{"formula": "AgGaGeSe4", "sg": "I-4", "xc": "DFT (PBEsol)", "directionally averaged hole effective mass (harmonic mean) [m_e]": 0.243, "Hill-averaged shear modulus G_H [GPa]": 19.88, "Hill Young's modulus E_H [GPa]": 50.43, "elastic stiffness constant C11 [GPa]": 51.23, "elastic stiffness constant C12 [GPa]": 23.31}
{"formula": "C6H4FNO", "sg": "P21", "xc": "GAM", "remark": "doubtful: it includes the strain energy of another functional's geometry", "E_form [eV per atom]": -0.19}
{"formula": "Cs8SeSTe2", "sg": "P2/m", "xc": "DFT (PBEsol)", "conduction-band effective mass [m_e]": 0.32}
{"formula": "Hg8SeTe7", "sg": "Pmm2", "xc": "DFT-LDA", "remark": "doubtful: it includes the strain energy of another functional's geometry", "E_form [eV per atom]": -0.13}
{"formula": "BaLi4P2", "sg": "Cmmm", "xc": "vdW-DF3-opt1", "theoretical energy band gap [eV]": 0.00}
{"formula": "RbCuC2", "sg": "P42/mmc", "xc": "r2SCAN meta-GGA", "remark": "doubtful", "directionally averaged hole effective mass (harmonic mean) [m_e]": 1.078}
{"formula": "BaSiOSe2", "sg": "P212121", "xc": "SevenNet-0 (machine-learned potential)", "volume [Å³/atom]": 26.6}
{"formula": "ScInS2", "sg": "R-3m", "xc": "PET-MAD-S 1.6 (machine-learned potential)", "volume [Å³/atom]": 22.9}
{"formula": "Fe3Ge", "sg": "Fm-3m", "case": "in the ferromagnetic phase", "experimental value": "Fe3Ge (Fm-3m): saturation moment per atom = 1.323 μB (saturation magnetisation)", "xc": "mBEEF", "total magnetic moment per atom [μB per atom]": 1.72}
{"formula": "Rb2NaCoH6", "sg": "P-3m1", "xc": "mBJ", "onset energy of strong light absorption (abs. coeff. 10/μm) [eV]": 5.800, "reflectance R at λ = 589 nm [%]": 4.673, "refractive index at 589 nm": 1.552, "imaginary refractive index (589 nm)": 0.000, "refractive index at 193 nm": 1.664, "imaginary refractive index (193 nm)": 1.690}
{"formula": "LaNi2TaO6", "sg": "R3", "xc": "CHGNet 0.3.0 (machine-learned potential)", "bulk modulus K [GPa]": 120}
{"formula": "Ge4SeTe3", "sg": "Pmc21", "xc": "rev-vdW-DF2", "remark": "doubtful", "conduction-band effective mass [m_e]": 0.27}
{"formula": "W3Pd2", "sg": "I4/mmm", "xc": "SCAN", "remark": "doubtful: it includes the strain energy of another functional's geometry", "E_form [eV per atom]": 0.15}
{"formula": "SnGe5Si2", "sg": "Pmm2", "xc": "DFT-LDA", "near-Fermi-level density of states (DOS, window half-width ≈ 0.2 eV) [states/eV per atom]": 0.016}
{"formula": "Y4FeNi3", "sg": "I4/mmm", "xc": "r2SCAN meta-GGA", "volume [Å³/atom]": 18.9}
{"formula": "CrAlF6", "sg": "Fm-3m", "xc": "SCAN", "largest single-site spin moment (m_max) [μ_B]": 2.814}
{"formula": "Sc2YAlN4", "sg": "Cmm2", "xc": "HSE06 hybrid DFT", "ρ [g cm⁻³]": 4.665, "mean nearest-neighbour distance [Å]": 2.119, "lattice parameter a [Å]": 4.529, "lattice parameter b [Å]": 13.30, "lattice parameter c [Å]": 9.282}
{"formula": "K2In", "sg": "P6/mmm", "xc": "HSE06 hybrid DFT", "Debye temperature from elastic constants [K]": 116.1}
{"formula": "TaNb3B4", "sg": "Pm-3m", "xc": "SG4", "volume [Å³/atom]": 11.9}
{"formula": "YF3", "sg": "P63/mmc", "xc": "HSE06 hybrid DFT", "theoretical energy band gap [eV]": 9.85}
{"formula": "RuO4", "sg": "C2/c", "case": "biaxially strained by -2% in the (001) plane", "xc": "HSE06+D3", "maximum first-shell bond length around oxygen [Å]": 1.670, "out-of-plane strain normal to (001) [%]": 0.948}
{"formula": "Hg6ZnCd5Se4Te8", "sg": "Fmm2", "case": "under +1.2% shear between [100] and [010]", "xc": "SOGGA11", "E_strain [meV/atom]": 0.151, "tangential stress [GPa]": 0.108}
{"formula": "GaAl4N2P3", "sg": "R3m", "xc": "r2SCAN meta-GGA", "lattice parameter a [Å]": 3.576, "lattice parameter c [Å]": 44.18, "ρ [g cm⁻³]": 3.040, "mean nearest-neighbour distance [Å]": 2.101, "smallest first-neighbour distance of nitrogen [Å]": 1.866, "maximum first-shell bond length around nitrogen [Å]": 2.130}
{"formula": "Cd2GeO4", "sg": "I4/mmm", "xc": "MACE-MPA-0 (machine-learned potential)", "E_form [eV per atom]": -1.28}
{"formula": "W3Mo4", "sg": "Fmm2", "xc": "MACE-MPA-0 (machine-learned potential)", "volume [Å³/atom]": 15.8}
{"formula": "Sc2Ru4GaTl", "sg": "P4/mmm", "xc": "PET-MAD-S 1.6 (machine-learned potential)", "remark": "without LO-TO splitting", "highest-frequency Γ mode without LO–TO splitting [cm^-1]": 270}
{"formula": "Ni3Ag2Cu2", "sg": "I4mm", "xc": "r2SCAN meta-GGA", "volume [Å³/atom]": 12.7}
{"formula": "CaNiO2", "sg": "P4/mmm", "case": "at 4 GPa", "xc": "DFT (PBEsol)", "remark": "doubtful", "Fermi velocity averaged over the Fermi surface [10⁵ m/s]": 2.479, "spin polarization ratio near the Fermi energy [%]": -48.86, "largest single-site spin moment (m_max) [μ_B]": 0.334}
{"formula": "Ag2HgSiS2Te2", "sg": "C2", "xc": "PET-MAD-S 1.6 (machine-learned potential)", "volume [Å³/atom]": 26.4}
{"formula": "BaSrTl4Se4", "sg": "P2/m", "case": "keeping the BaSrTl4S4 lattice", "xc": "r2SCAN+rVV10", "directionally averaged hole effective mass (harmonic mean) [m_e]": 0.287}
{"formula": "MnNi7", "sg": "Fm-3m", "case": "at 16 GPa", "xc": "OFR2", "near-Fermi-level density of states (DOS, window half-width ≈ 0.2 eV) [states/eV per atom]": 1.031, "spin polarization ratio near the Fermi energy [%]": -54.19, "largest single-site spin moment (m_max) [μ_B]": 3.223}
{"formula": "Ga7N2P5", "sg": "I-4m2", "case": "uniaxially strained by +0.75% along [001]", "xc": "r2SCAN meta-GGA", "directionally averaged hole effective mass (harmonic mean) [m_e]": 0.224, "E_strain [meV/atom]": 0.346, "axial stress under uniaxial loading (tensile positive) [GPa]": 0.896}